Simulation summary

When Ba2AgAtO6 (space group No. 148) is calculated with r2SCAN, the computed band gap in the presence of spin-orbit coupling is 0.00 eV.
We ran r2SCAN on LaPdSnGe (space group No. 63) and found that its Ge-site Vzz is -9.62 ×10²¹ V/m², its ηQ(Ge) is 0.05, its Ge quadrupolar coupling magnitude is 45.6 MHz and its highest zero-field quadrupole resonance frequency of the Ge nuclei is 7.60 MHz.
We ran r2SCAN on PtRhO4 (space group P2/m) and found that its magnetization M is 0.2 μ_B/atom.
When CaTiV(PO4)3 (space group No. 9) is calculated with r2SCAN+U, the Ti quadrupolar coupling magnitude is 1.64 MHz, the highest zero-field quadrupole resonance frequency of the Ti nuclei is 0.347 MHz, the V-site Vzz is -7.03 ×10²¹ V/m², the ηQ(V) is 0.97, the V quadrupolar coupling magnitude is 8.84 MHz and the highest zero-field quadrupole resonance frequency of the V nuclei is 1.70 MHz.
When TiAl28 (space group No. 217) is calculated with r2SCAN, the imaginary part of the dielectric constant due to interband transitions at 0.5 eV is 360, the imaginary part of the dielectric constant due to interband transitions at 0.75 eV is 213, the imaginary part of the dielectric constant due to interband transitions at 1 eV is 131, the imaginary part of the dielectric constant due to interband transitions at 1.25 eV is 88, the imaginary part of the dielectric constant due to interband transitions at 1.5 eV is 60 and the imaginary part of the dielectric constant due to interband transitions at 2 eV is 30.
When Y3MgIr2 (space group No. 123) is calculated with r2SCAN, the yttrium 4d density of states at the Fermi energy per eV per yttrium atom is 0.38 and the iridium 5d density of states at the Fermi energy per eV per iridium atom is 0.55.
When Nb5Mo4Co (space group No. 123) is calculated with r2SCAN, the unscreened Drude plasma energy is 5.72 eV, the smallest principal Drude plasma energy ħω_p is 4.44 eV, the ħω of the lowest plasmon is 11.28 eV, the −ε1/ε2 at 633 nm is 0.16, the solar absorptivity of the opaque material is 34 % and the visible light transmittance of a 10 nm film is 18 %.
When EuGa2Si2O8 (space group No. 147) is calculated with r2SCAN, the shortest Si–O distance is 1.58 angstrom, the shortest Ga–O distance is 1.78 angstrom and the shortest Eu–O distance is 2.57 angstrom.
When La2U2O7 (space group No. 227) is calculated with r2SCAN+U, the magnetization is 0.26 T.
When Ni3Cu2Ga2 (space group No. 12) is calculated with r2SCAN, the average partial charge on nickel by Bader partitioning is -0.18 e, the average partial charge on copper by Bader partitioning is -0.06 e and the average partial charge on gallium by Bader partitioning is 0.33 e.
We ran r2SCAN+U on Co5(HPO4)2(PO4)2·4H2O (space group C2/c) and found that its atomic volume is 9 Å³/atom.
We ran HSE06 on MgFe11O18 (space group No. 1) and found that its computed band gap is 0.9 eV.
When LaRhPtSn2 (space group No. 129) is calculated with r2SCAN, the computed band gap is 0.0 eV.
When Ba3Pd3Ge (space group Cmcm) is calculated with r2SCAN, the density of states at the Fermi level is 0.68 per eV per atom.
When CaCo6Ga6 (space group No. 71) is calculated with r2SCAN, the atomic volume is 14 Å³/atom.
Experimentally, HoPdTl (P-62m) has a volume of 21.38 Å³/atom (diffraction). When HoPdTl (space group P-62m) is calculated with r2SCAN, the atomic volume is 22 Å³/atom.
We ran r2SCAN on Pd2Au3 (space group No. 123) (remark: elastically unstable) and found that its ρ is 16.1 g cm⁻³.
We ran r2SCAN on TiGaAl4 (space group Cmc21) and found that its E_f is -0.2 eV/atom.
In experiments on CaF2 (Fm-3m), the band gap is 12.0 eV (approximate value). We ran r2SCAN on CaF2 (space group P42/mnm) and found that its computed band gap is 7.6 eV.
We ran r2SCAN on Sc6IrAu5 (space group No. 65) and found that its N(EF) with SOC is 0.56 per eV per atom.
We ran r2SCAN on LiLa2Pt4Ge3 (space group No. 115) and found that its plasma frequency is 3.75 eV, its root-mean-square Fermi velocity is 4.68 ×10⁵ m/s, its ρλ is 17.5 ×10⁻¹⁶ Ω m², its smallest principal plasma frequency is 2.51 eV, its largest intraband plasma frequency is 4.24 eV and its resistivity–mean free path product along the best axis is 13.9 ×10⁻¹⁶ Ω m².
When Hf3CoAl3Ge2 (space group No. 189) is calculated with r2SCAN, the magnetization M is 0.2 μ_B/atom.
When La6IrGa2 (space group No. 38) is calculated with r2SCAN (remark: metallic, and in good metals electrons carry most of the heat), the B/G ratio is 3.37, the longitudinal elastic wave velocity (vl) is 3.10 km s⁻¹, the transverse elastic wave velocity vt is 1.43 km s⁻¹, the mean sound velocity vm is 1.61 km s⁻¹, the Debye temp. is 155 K and the minimum lattice thermal conductivity is 0.35 W/m-K.
When CoCu3Be4 (space group No. 123) is calculated with r2SCAN, the shortest Co–Be distance is 2.20 angstrom and the shortest Cu–Be distance is 2.29 angstrom.
When PaHSeBr (space group No. 160) is calculated with r2SCAN+rVV10, the Br-site Vzz is 1.74 ×10²¹ V/m², the ηQ(Br) is 0.00, the Br quadrupolar coupling magnitude is 13.0 MHz and the highest zero-field quadrupole resonance frequency of the Br nuclei is 6.48 MHz.
We ran r2SCAN on Ba2Pt6AlP (space group R-3m) and found that its Ba-site Vzz is -6.44 ×10²¹ V/m², its ηQ(Ba) is 0.00, its Ba quadrupolar coupling magnitude is 36.7 MHz, its highest zero-field quadrupole resonance frequency of the Ba nuclei is 18.4 MHz, its Al-site Vzz is -4.26 ×10²¹ V/m² and its ηQ(Al) is 0.00.
We ran r2SCAN on Rh3Zn2 (space group P4/mmm) and found that its Rh 4d electron count per atom (filled states) is 8.5, its EF-referenced center of mass of the occupied Rh 4d partial DOS is -2.34 eV, its Zn 3d electron count per atom (filled states) is 10 and its EF-referenced center of mass of the occupied Zn 3d partial DOS is -6.88 eV.
When Sc3PtAl3Si2 (space group P-62m) is calculated with r2SCAN, the scandium 3d density of states at the Fermi energy per eV per scandium atom is 0.70, the platinum 5d density of states at the Fermi energy per eV per platinum atom is 0.25, the aluminum 3p density of states at the Fermi energy per eV per aluminum atom is 0.23 and the silicon 3p density of states at the Fermi energy per eV per silicon atom is 0.13.
We ran r2SCAN+U on K2Zn4Mn2Si4O15 (space group No. 44) and found that its effective mass of electrons along the crystallographic a axis is 0.42 m₀, its conduction-band effective mass along c is 0.43 m₀ and its effective mass of electrons along the crystallographic b axis is 0.52 m₀.
We ran r2SCAN on TiFe4Al8 (space group I4/mmm) and found that its distance between nearest iron atoms is 2.47 angstrom, its shortest Fe–Al distance is 2.48 angstrom and its shortest Ti–Al distance is 2.85 angstrom.
We ran r2SCAN on RbPaWO6 (space group Imma) and found that its mean Bader atomic volume of rubidium is 31.5 Å^3, its mean Bader atomic volume of protactinium is 15.9 Å^3, its mean Bader atomic volume of tungsten is 8.6 Å^3 and its mean Bader atomic volume of oxygen is 16.7 Å^3.
We ran r2SCAN on HfZrSn (space group No. 129) and found that its C11 is 125 GPa, its C12 is 102 GPa, its C13 is 81.5 GPa, its C33 is 218 GPa, its C44 is 42.8 GPa and its C66 is 73.1 GPa.